Computed values

## CaCu5-type LaNi5
HSEsol results
magnetic moment: 0.26 μB per atom

## epsilon-TeI4
B3LYP results
remark: it relaxed far from the starting structure
volume: 161.8 Å³ per atom

## WOCl4 (space group I4)
r²SCAN+rVV10 results
highest phonon at Γ with LO-TO splitting: 919 cm⁻¹

## rock-salt CaSe (space group Fm-3m)
AM05 results
volume: 25.5 Å³ per atom

## Co2 O4 Si1 (space group Pnma, #62)
LDA results
formation energy: -1.72 eV per atom
measured: formation enthalpy = -1399 kJ/mol (298 K)

## Ga4SnSe7 (space group Pc)
PBE+D3 results
remark: D3 may have made this false
volume: 26.4 Å³ per atom
measured: volume = 26.25 Å³/atom (293 K, diffraction)

## rhombohedral Sb2Te3 (space group R-3m, #166)
LDA results
volume: 30.7 Å³ per atom
measured: volume = 31.97 Å³/atom (302 K, diffraction)

## TbMnO3 (space group Pnma)
r²SCAN+D3 results
remark: with HSE06's ε∞
highest phonon at Γ with LO-TO splitting: 737 cm⁻¹